DFT results

zirconium titanium selenide ZrTiSe4 in P2/m, -1% uniaxial deformation along [010]
functional: rVV10
a: 6.118 Å
lattice constant b: 3.670 Å
lattice parameter c: 6.438 Å
theoretical density: 5.226 g cm⁻³
average distance from each atom to its closest neighbor: 2.624 Å
shortest Se–X distance (X in the first shell): 2.604 Å

cesium zinc thallium chloride CsZnTlCl4 in I4mm
functional: HSE06
remark: without LO-TO splitting
highest-frequency Γ mode without LO–TO splitting: 248 cm⁻¹

scandium aluminum oxide ScAlO3 in R-3c
functional: r2SCAN+D3(BJ)-ATM
directionally averaged hole effective mass (harmonic mean): 0.937 m_0

intermetallic Nb6MoPt in Pm-3
functional: BLYP
atomic volume: 18.4 Å³/atom

lead cadmium tin sulfide PbCdSnS3 in P3m1, (0001) biaxial strain, ε = +0.75%
functional: HISS
remark: without LO-TO splitting
highest-frequency Γ mode without LO–TO splitting: 257 cm⁻¹

NiCo2SiGe in P-6m2, under 6 GPa
functional: r²SCAN
a: 3.721 Å
lattice parameter c: 4.869 Å
theoretical density: 7.887 g cm⁻³
average distance from each atom to its closest neighbor: 2.308 Å
shortest Ge–X distance (X in the first shell): 2.435 Å
maximum first-shell bond length around germanium: 2.462 Å

intermetallic SrZrPd2 in P4/mmm, (001) biaxial strain, ε = -1%
functional: PET-OMAD-S (machine-learned potential)
remark: without LO-TO splitting
highest-frequency Γ mode without LO–TO splitting: 177 cm⁻¹

Au2Cu2InSn in I4mm
functional: MACE-MPA-0 (machine-learned potential)
atomic volume: 18.7 Å³/atom

palladium platinum boride PdPt3B2 in Pm
functional: LDA
remark: doubtful: it includes the strain energy of another functional's geometry
mixing energy relative to Pd2B and Pt2B in the Pnnm structure: -14.18 meV per atom

lithium scandium carbide LiScC in F-43m
functional: SCAN
conduction-band effective mass: 0.79 m_0

In3Al2PSb4 in R3m
functional: HSE06
calculated smallest direct gap: 0.245 eV

GaAl3N3As in Cm
functional: TM
formation energy per atom: -0.65 eV atom⁻¹

scheelite LuVO4
functional: HSE06
calculated smallest direct gap: 4.331 eV
experimental value: LuVO4 (I41/amd): band gap = 3.8 eV (single crystal)

strontium silver selenide SrAg2Se2 in I4/mmm
functional: SevenNet-0 (machine-learned potential)
compression modulus: 50 GPa

magnesium tantalum carbide MgTa2C in R-3m
functional: PET-OMAD-S (machine-learned potential)
formation energy per atom: -0.34 eV atom⁻¹

AlSbO4 in P21
functional: PBEsol+D3(BJ)
calculated smallest direct gap: 3.071 eV

Ag3B in P6322
functional: r²SCAN
formation energy per atom: 0.53 eV atom⁻¹

Bi2Se2IBr in Pm, +1.6% uniaxial deformation along [001]
functional: HSE06+D3
lowest Γ-point phonon frequency excluding acoustic modes (imaginary reported as negative): 38.29 cm⁻¹

Cd5ZnS4Te2 in P3m1
functional: r²SCAN
lowest Γ-point phonon frequency excluding acoustic modes (imaginary reported as negative): 19.27 cm⁻¹

In5As2P3 in R3m
functional: SCAN+rVV10
atomic volume: 26.4 Å³/atom

K2LiOCl in P4/mmm
functional: MS0
calculated band gap E_g: 2.91 eV

TiNb2 in Fd-3m
functional: TPSS
atomic volume: 18.5 Å³/atom

2H-GaP, (10-10) biaxial strain, ε = +3.6%
functional: PBEsol+D3(BJ)
atomic volume: 21.0 Å³/atom
experimental value: unstrained GaP (F-43m): volume = 20.24 Å³/atom (diffraction)

KRb3Tl4S4 in P3m1
functional: PBEsol
ε_s: 9.9